First-principles data

sodium niobium oxide (NaNbO₃) [Amm2] by HSE06@PBE => calculated smallest direct gap 4.821 eV [experiment: NaNbO3 (Pbcm): smallest direct gap = 4.45 eV (295 K, spectroscopic ellipsometry)]
Hf2TiS6, sheet, +1.5% biaxial strain in its plane by HSE06 => calculated smallest direct gap 1.535 eV